Formula	Space group	System	Theory	Remark	Result	experimental value
Al2PAs	P3m1	+1.5% biaxial strain in the (0001) plane	HSE06@PBE	-	calculated min. direct gap 2.774 eV	-
TiZrMgO5	Amm2	+4.5% shear, axes [100] and [010]	r²SCAN	-	harmonic mean of the directional hole effective masses 3.262 m₀; strain energy per atom 6.535 meV per atom; shearing stress (τ) 3.739 GPa	-
Mo2S2SeTe	P3m1	+0.5% (0001) biaxial strain	rVV10	without LO-TO splitting	highest Γ-point phonon frequency 405 cm-1	-
CsCl-type RuZr	-	at p = 10 GPa	GGA-PBEsol	-	unit cell dimension a 3.183 Å; crystal density 9.898 g cm⁻³; average distance from each atom to its closest neighbor 2.757 Å; minimum distance from Ru to its nearest neighbors 2.757 Å; longest Ru bond length in the first coordination shell 2.757 Å; relative volume variation -4.466 %	RuZr (CsCl type, Pm-3m) at ambient pressure: a = 3.25 Å
NbTaP2	Pc	-1% (001) biaxial strain	GGA-PBEsol	-	unit cell dimension a 4.641 Å; b lattice parameter 4.641 Å; unit cell dimension c 6.152 Å; crystal density 9.088 g cm⁻³; average distance from each atom to its closest neighbor 2.506 Å; minimum distance from Ta to its nearest neighbors 2.505 Å	-
NiPb2Se2Te	P3m1	-	MACE-MPA-0 (machine-learned potential)	doubtful: it relaxed to a cell whose proportions differ from the given one's by over 8%; without LO-TO splitting	highest Γ-point phonon frequency 145 cm-1	-
Ba3Al3SiGe2	R32	-	GGA-PBE	-	unit cell dimension a 7.549 Å; unit cell dimension c 15.51 Å; crystal density 4.335 g cm⁻³; average distance from each atom to its closest neighbor 2.867 Å	-
Au6PdPt	P4/mmm	+2.4% (001) biaxial strain	GGA-PBE	-	average volume per atom 17.3 A^3/atom	-
Sn3HfO8	I-42m	-	HSE	-	calculated min. direct gap 3.643 eV	-
1T-hafnium diselenide	-	(0001) biaxial strain, ε∥ = -3%, ε⊥ = 0	r2SCAN+rVV10	-	strain energy per atom 23.71 meV per atom; ⟨σ∥⟩ (tension positive) -5.250 GPa	-
Ge3Si3N8	P-6	-1.5% uniaxial strain along [1-100]	PET-OMat-S (machine-learned potential)	-	average volume per atom 11.5 A^3/atom	-
tetragonal zirconia	-	+3.6% (001) biaxial strain	GGA-PBE	-	average volume per atom 12.2 A^3/atom	unstrained ZrO2 (P42/nmc): volume = 11.13 Å³/atom (diffraction)
Ga2BP3	Imm2	at p = 20 GPa	PBE+D4	-	harmonic mean of the directional hole effective masses 0.253 m₀	-
C14 Fe2Hf	P6_3/mmc	uniaxial [0001] strain of +2.25%	GGA-PBE	-	unit cell dimension a 4.911 Å; unit cell dimension c 8.201 Å; crystal density 11.25 g cm⁻³; average distance from each atom to its closest neighbor 2.594 Å; minimum distance from Fe to its nearest neighbors 2.433 Å; longest Fe bond length in the first coordination shell 2.500 Å	unstrained Fe2Hf (MgZn2 type (C14), P63/mmc): a = 4.978, c = 8.137 Å
ZnGeN2 (zinc germanium nitride)	P2_1/c	-	GGA-PBEsol	-	closest interatomic contact involving zinc 1.977 Å	-
HfZr3Ti2N6	Cm	-0.5% biaxial strain in the (001) plane	PET-OMat-S (machine-learned potential)	-	strain energy per atom 0.879 meV per atom; ⟨σ∥⟩ (tension positive) -2.465 GPa	-
SnGeTe2	R3m	-	MACE-MPA-0 (machine-learned potential)	-	ΔEf -0.21 eV atom⁻¹	-
LiI (lithium iodide)	P6_3mc	+2.4% (0001) biaxial strain	HSE06@PBE	-	calculated bandgap 5.07 eV	LiI (P63mc): optical gap = 6.12 eV (film, exciton spectrum)
Ti2CaS4	Fd-3m	-	DFT-LDA	-	magnetization M 0.17 Bohr magnetons per atom	-
tetragonal lead titanate	-	(001) biaxial strain, ε∥ = +1.6%, ε⊥ = 0	GGA-PBE	doubtful: it relaxed to a cell whose proportions differ from the given one's by over 8%; without LO-TO splitting	highest Γ-point phonon frequency 772 cm-1	unstrained PbTiO3 (tetragonal, P4mm): highest zone-centre phonon = 794 cm⁻¹ (single crystal, A1(LO3) mode, Raman)
CsCl-type ZrCu	-	-3% (111) biaxial strain	GGA-PBE	doubtful	magnetization M 0.18 Bohr magnetons per atom	-
CdBr2 (cadmium bromide)	-	nanosheet	rSCAN	doubtful	harmonic mean of the directional hole effective masses 0.945 m₀	-
ZnSe (zinc selenide)	-	-	GGA-PBEsol	-	unit cell dimension a 5.638 Å; crystal density 5.350 g cm⁻³; average distance from each atom to its closest neighbor 2.441 Å	a = 5.653 Å (diamond-like), density = 5.3 g/cm³ (cubic)
In4N3P	P-43m	-	r²SCAN	-	polycrystalline shear modulus in the Voigt-Reuss-Hill approximation 44.85 GPa; isotropic Young's modulus in the Voigt–Reuss–Hill (VRH) scheme 118.9 GPa; C11 150.0 GPa; C12 94.93 GPa; C44 62.17 GPa; Voigt-Reuss-Hill Poisson ratio ν_VRH 0.325	-